First-principles data

Pnma Na2S5(110) on I-42d CuInSe2(110) by r2SCAN+rVV10 -> ideal work of separation 0.395 J/m², minimum atom–atom distance between film and substrate 2.26 Å, interface dipole -1.30 eV
Pnma SRO(010)/I4₁/amd titanium dioxide (112) interface by r2SCAN+rVV10 (remark: this method failed a lab check: work of separation) -> ideal work of separation 1.59 J/m²
Fm-3m K2Pt(111) on P63mc BeO(0001)A by r2SCAN+rVV10 -> ideal work of separation 1.01 J/m², minimum atom–atom distance between film and substrate 2.59 Å, interface dipole -1.53 eV
P4̄m2 HgCdTe₂(001) [zincblende (100)] deposited on Pm3̄m barium zirconate (100) by r2SCAN+rVV10 with HSE06 band edges -> valence band offset (film relative to the substrate) 1.95 eV, conduction band offset (film relative to the substrate) -2.29 eV
zinc-blende GaP [F-43m] by r2SCAN+rVV10 -> D_calc 4.16 g/cm³, energy above the convex hull of competing phases -438 meV/atom, crystal binding energy relative to isolated atoms 3.80 eV/atom; vs experiment: density 4.1297 g/cm³ (single crystal, 300 K), cohesive energy 3.61 eV per atom (with the zero-point energy taken out)
R3̄m PtTe(0001)/Fm3̄m copper(100) interface, fit 3 by r2SCAN+rVV10 -> ideal work of separation 1.51 J/m², minimum atom–atom distance between film and substrate 2.49 Å, contact potential difference V_CPD 0.176 eV
Ccce AuSn₄(001)/P2₁/c arsenic triselenide (010) interface by r2SCAN+rVV10 (remark: this method failed a lab check: work of separation) -> ideal work of separation 0.380 J/m²
Ga₃Ni on a-HfO₂ by r²SCAN (remark: a learned potential made the glass; this method failed a lab check: effective work function on HfO₂) -> effective work function (EWF) 3.89 eV
B-type pentoxide-type niobium pentoxide (111) with a silver(001) overlayer by r2SCAN+rVV10 -> interfacial distance 1.97 Å
P4₂/nmc zirconia(100)/F4̄3m gallium nitride (110) interface by r2SCAN+rVV10 -> ideal work of separation 1.79 J/m², minimum atom–atom distance between film and substrate 1.88 Å, interface dipole -1.06 eV
F4̄3m zinc sulfide (110) deposited on Cmc2₁ Rb₂Se₃(010), fit 2 by r2SCAN+rVV10 with HSE06 band edges -> valence band offset (film relative to the substrate) -0.824 eV, conduction band offset (film relative to the substrate) 1.04 eV
Ni3Cu on amorphous SiO2 by r²SCAN (remark: a learned potential made the glass) -> effective work function (EWF) 4.24 eV, work function of the metal surface exposed by separating the interface 4.40 eV, work per unit area to separate the interface without relaxation 0.684 J/m²
CF on Bi2Te2S by r2SCAN+rVV10 -> binding energy per unit area 12.4 meV/Å^2, interlayer distance 3.22 Å, interface dipole -0.0236 eV
I4/mcm dihafnium silicide (001)/Fm3̄m aluminum(100) interface by r2SCAN+rVV10 -> ideal work of separation 3.69 J/m², minimum atom–atom distance between film and substrate 2.88 Å, contact potential difference V_CPD 0.0875 eV
vertical boron nitride/Mo₀.₂₅W₀.₇₅Te₂ heterostructure of monolayers by r2SCAN+rVV10 with HSE06 band edges (remark: this method failed a lab check: barrier for holes) -> valence band offset (bottom layer relative to the top layer) 1.93 eV
junction between SiGe (Ge content 18.75%) and SiGe (Ge content 93.75%) on Si₀.₈₁₂₅Ge₀.₁₈₇₅(001) by HSE06 + SOC -> conduction band offset (second layer relative to the first layer) 0.332 eV, valence band offset (first layer relative to the second layer) -0.778 eV, computed E_g(first layer) 1.04 eV, computed E_g(second layer) 0.591 eV
I4/mmm Sr2ZnN2(001) on Pbca ZnAs(010) by r2SCAN+rVV10 -> ideal work of separation 0.839 J/m², minimum atom–atom distance between film and substrate 1.85 Å, interface dipole -2.50 eV
Fd3̄m magnesium scandium sulfide (100) deposited on Fd3̄m silicon(100), fit 2 by r2SCAN+rVV10 with HSE06 band edges -> valence band offset (film relative to the substrate) -1.33 eV, conduction band offset (film relative to the substrate) 0.158 eV
Fm3̄m nickel disilicide (110)/I4/mmm Ba₄As₂O(001) interface by r2SCAN+rVV10 -> minimum atom–atom distance between film and substrate 2.44 Å, interface dipole 1.67 eV
Fm-3m Ag(100) on P-3m1 CaZn2P2(0001) by r2SCAN+rVV10 -> minimum atom–atom distance between film and substrate 2.55 Å, interface dipole 0.120 eV
I4₁/amd tin(101)/P4/mbm Hf₃Si₂(100) interface, fit 2 by r2SCAN+rVV10 -> ideal work of separation 2.48 J/m², minimum atom–atom distance between film and substrate 2.64 Å, contact potential difference V_CPD 0.974 eV
BiTeI on ZrSSe by r2SCAN+rVV10 -> binding energy per unit area 11.8 meV/Å^2, interlayer distance 3.55 Å, interface dipole -0.0969 eV
P6̄2m tantalum nitride (101̄1)/P4₂/nmc hafnium oxide (100) by r2SCAN+rVV10 with HSE06 band edges (remark: this method failed a lab check: a barrier's change between two metals on one substrate) -> E_c − E_F at the interface 1.95 eV, E_F − E_v at the interface 4.35 eV
junction between InGaSb (In content 43.75%) and InAlSb (In content 31.25%) on In₀.₃₇₅Al₀.₆₂₅Sb(001) by HSE06 + SOC -> conduction band offset (second layer relative to the first layer) 0.786 eV, valence band offset (first layer relative to the second layer) 0.288 eV, computed E_g(first layer) 0.227 eV, computed E_g(second layer) 1.30 eV
I4̄2m copper tungsten sulfide (001) deposited on F4̄3m zinc selenide (110), fit 2 by r2SCAN+rVV10 with HSE06 band edges -> valence band offset (film relative to the substrate) -0.463 eV, conduction band offset (film relative to the substrate) -0.503 eV
R-3m RbDyS2(10-14) on F-43m InP(110) by r2SCAN+rVV10 with HSE06 band edges (remark: 4f levels left out) -> valence band offset (film relative to the substrate) -0.937 eV, conduction band offset (film relative to the substrate) 0.821 eV
titanium silicon carbide on an InGaAs₂(001) substrate by r2SCAN with HSE06 band edges (remark: this method failed a lab check: a barrier's change between two contacts on one III–V crystal; this method failed a lab check: a barrier's change between two nitrides or other such compounds on Si or Ge) -> E_c − E_F at the interface -0.279 eV, E_F − E_v at the interface 0.798 eV
P3̄m1 platinum ditelluride (0001)/Pm3̄n niobium-germanium(111) interface by r2SCAN+rVV10 -> ideal work of separation 2.47 J/m², minimum atom–atom distance between film and substrate 2.74 Å, contact potential difference V_CPD 0.895 eV
iridium(111) contact to ML gallium telluride by r2SCAN+rVV10 -> energy per unit area to separate the interface into unrelaxed slabs 1.17 J/m², interlayer distance 2.50 Å, WF of the contact 5.63 eV, vacuum level shift on adding the 2D layer -1.30 eV
I4/mmm Ba₄As₂O(001)/Ia3̄ yttrium oxide (110) interface by r2SCAN+rVV10 -> ideal work of separation 1.26 J/m², minimum atom–atom distance between film and substrate 2.52 Å, interface dipole 0.713 eV
F4̄3m boron arsenide (110) deposited on Fm3̄m terbium nitride (100) by r2SCAN+rVV10 with HSE06 band edges (remark: 4f levels left out) -> valence band offset (film relative to the substrate) -0.644 eV, conduction band offset (film relative to the substrate) 0.381 eV
P6₃mc magnesium telluride (112̄0)/Imma magnesium heptaboride (011) interface by r2SCAN+rVV10 -> ideal work of separation 1.24 J/m², minimum atom–atom distance between film and substrate 2.27 Å, interface dipole -0.429 eV